Q: What does GFN1-xTB (tight binding) give for CuAu-ordered GaAs0.5P0.5 [P-4m2] ((001)-plane biaxial strain: -4.5%, cell clamped out of plane)?
A: The E(ε) − E(0) is 46.31 meV/atom and the mean biaxial stress (tension positive) is -8.028 GPa.

Task: estimate the SCAN result for CuPtInPb [F-43m].
Answer: density of states within about 0.2 eV of the Fermi energy 0.545 states/eV per atom and ⟨vF⟩ 7.366 10⁵ m/s

Task: estimate the PET-MAD-S 1.6 (machine-learned potential) result for ScRuB [P-62m].
Answer: ΔEf -0.65 eV/atom

Task: estimate the GW (G0W0@LDA) result for hexagonal WSSe [P-6m2] (remark: doubtful).
Answer: theoretical energy band gap 1.33 eV
Experiment gives WSSe (P3m1) an optical gap of 1.9 eV (film, 1 layer, 0 K, photoluminescence).

Task: estimate the DFT (PBEsol) result for Ge7C5 [R3].
Answer: harmonic mean of the directional hole effective masses 0.287 m0

Q: What does optB88-vdW give for cubic RuSi2 [Fm-3m] (with the lattice vectors of NiSi2)?
A: The density of states at the Fermi energy is 0.710 states/eV per atom and the ⟨vF⟩ is 5.745 10⁵ m/s.

Task: estimate the DFT (PBEsol) result for Mg3BiPAs2 [P-6m2].
Answer: atomic volume 29.2 Å3/atom

Q: What does DFT (PBEsol) give for orthorhombic ordered Sc0.5Ga0.25Al0.25N [Imm2] (+0.5% [010] uniaxial strain) (remark: doubtful)?
A: The average electron effective mass is 0.26 m0.

Task: estimate the r2SCAN meta-GGA result for Ba2ZrSnO6 [P4/mmm].
Answer: ΔEf -3.10 eV/atom

Q: What does DFT (PBE) give for cubic PbHfO3 [Pm-3m]?
A: The bulk elastic modulus is 165 GPa.
Experimentally, PbHfO3 (orthorhombic perovskite, Pbam) has a bulk modulus of 142 GPa.

Task: estimate the r2SCAN meta-GGA result for orthorhombic ordered Rb0.5Na0.5LiO [Pmn21] (uniaxial strain ∥ [001]: +2.4%, transverse dimensions constant).
Answer: average electron effective mass 0.49 m0

Task: estimate the SevenNet-l3i5 (machine-learned potential) result for hexagonal ordered Ba0.5Sr0.5GeS3 [P-6m2].
Answer: softest optical mode frequency at q = 0 (negative if unstable) -69.36 cm⁻¹